Computed values

## HfIr (P4/mmm)
SevenNet-l3i5 (machine-learned potential) results
atomic volume: 17.6 A^3/atom

## Mg5ZnTeS2Se3 (P1, triclinic)
AM05 results
atomic volume: 25.5 A^3/atom

## ZrV2O (Cmmm, orthorhombic)
PET-OMat-S (machine-learned potential) results
atomic volume: 15.0 A^3/atom

## CdIn4P4Se (R3m, rhombohedral)
PBEsol results
atomic volume: 25.9 A^3/atom

## CsRbAg2Te2 (P-3m1, trigonal)
HSE06 results
atomic volume: 36.7 A^3/atom

## Ta2NbCN2 (Pm)
r2SCAN results
atomic volume: 11.7 A^3/atom

## CsCl-type InLa (Pm-3m, cubic)
r2SCAN+D3(BJ) results
atomic volume: 30.4 A^3/atom

## tin monophosphide (Cm, monoclinic)
r2SCAN+rVV10 results
atomic volume: 26.6 A^3/atom

## silicon-III, at 6 GPa
modified Tersoff (force field) results
atomic volume: 17.2 A^3/atom
measured: Si (Ia-3) at ambient pressure: volume 18.26 Å³/atom (diffraction)

## In3AlSb4 (Amm2, orthorhombic)
LDA results
atomic volume: 32.4 A^3/atom

## InGaS2 (Pmn2_1, orthorhombic), -1.6% uniaxial strain along [010]
PET-OMat-S (machine-learned potential) results
remark: doubtful: it relaxed to a cell whose proportions differ from the given one's by over 8%
atomic volume: 25.6 A^3/atom

## nickel carbide (R-3c, rhombohedral), +1% biaxial strain in the (10-10) plane
HSEsol results
atomic volume: 9.3 A^3/atom